Calculated properties

ZnPbPAs (R3m); DFT-LDA; density of electronic states g(E) within roughly 0.2 eV on either side of the Fermi level 0.079 states/eV per atom
RuSbS (P2_1/c); DFT-LDA; cell volume per atom 17.7 Å³/atom
XeF2 (I4/mmm); HSE06+D3; unit-cell parameter a 4.395 Å; lattice parameter c 7.154 Å; crystallographic density D_x 4.068 g/cc; mean nearest-neighbor separation 1.995 Å; minimum first-shell coordination distance d_min of F 1.995 Å; longest F bond length in the first coordination shell 1.995 Å; vs expt.: a = 4.315, c = 6.99 Å (diffraction), density = 4.32 g/cm³ (tetragonal, calculated from crystal structure)
TiRuCoP2 (titanium ruthenium cobalt phosphide) (I-4m2); PBEsol+DMFT; largest paramagnetic-state d-shell local moment at long times 0.208 Bohr magnetons; highest instantaneous on-site magnetic moment of the d electrons 1.649 Bohr magnetons; quasi-particle mass in units of the bare band mass 1.257
SnBi2Se2Te2 (R3m); r2SCAN+rVV10; frequency of the lowest Γ-point optical mode (negative values denote imaginary frequencies) 28.91 cm^-1
intermetallic TiWCu (P4/nmm), +3.6% biaxial strain in the (110) plane, other dimensions held; EAM (force field); strain-induced change in total energy 37.64 meV atom⁻¹; average in-plane stress (σ_xx + σ_yy)/2 (tensile > 0) 10.24 GPa
intermetallic SrCd2Ga2 (I4/mmm); GGA-PBEsol; heat of formation -0.37 eV per atom
KAuF6 (R-3); GGA-PBEsol; frequency of the lowest Γ-point optical mode (negative values denote imaginary frequencies) 62.22 cm^-1; average high-frequency dielectric constant 2.523; orientationally averaged refractive index in the long-wavelength limit 1.588; Δn (n_e − n_o) 0.048
intermetallic LaAu4Zn (F-43m), on the lattice of LaPt4Zn; BLYP; density of electronic states g(E) within roughly 0.2 eV on either side of the Fermi level 0.514 states/eV per atom
SnPb5S2Te4 (Cm); optB88-vdW (remark: doubtful: it includes the strain energy of another functional's geometry); heat of formation -0.47 eV per atom
LuHfSbO6 (P312); r²SCAN; total (electronic + ionic) dielectric constant 15.2
intermetallic Ni3Zn3Ga (R-3m); HISS; frequency of the lowest Γ-point optical mode (negative values denote imaginary frequencies) 89.91 cm^-1
Ti2B (titanium boride) (R3m); HSE; density of electronic states g(E) within roughly 0.2 eV on either side of the Fermi level 0.448 states/eV per atom
YLu2F3Br6 (C2/m), +1% uniaxial strain along [001]; r2SCAN+D3(BJ); cell volume per atom 27.8 Å³/atom
intermetallic Mg4ZnSn (P4/mmm); HSE; theoretical E_g 0.00 eV
intermetallic ZrAu3 (I4/mmm); GGA-PBEsol (remark: without LO-TO splitting); highest optical phonon frequency at Γ 170 cm^-1
TiPtCoAl (F-43m); HSE (remark: not the ground state); heat of formation -1.07 eV per atom
antiperovskite Mg3NSb, at 5 GPa; HSE; theoretical E_g 1.52 eV; vs expt.: Mg3NSb (Pm-3m): smallest direct gap = 1.3 eV (film, 295 K, optical absorption onset)
SnGeSi (C2/m); PET-OMat-S (machine-learned potential); heat of formation 0.08 eV per atom
BaMgB2O5 (C2), -0.5% biaxial strain in the (100) plane; GGA-PBEsol; strain-induced change in total energy 0.213 meV atom⁻¹; average in-plane stress (σ_xx + σ_yy)/2 (tensile > 0) -0.531 GPa
Ga2BAs3 (I-4m2), +1.5% biaxial strain in the (001) plane; r²SCAN; relative change in the (001) interplanar spacing -1.067 %
Co5Ga (Cmmm); GGA-PBEsol; net magnetic moment μ 1.13 μB/atom
intermetallic TiNbAl6 (P4/mmm); DFT-LDA; heat of formation -0.43 eV per atom
intermetallic NbPt2Cu (Pmmm), on the lattice of WPt2Cu; r²SCAN; mean nearest-neighbor separation 2.666 Å; mean distance between the niobium site and the 12 closest atoms 2.747 Å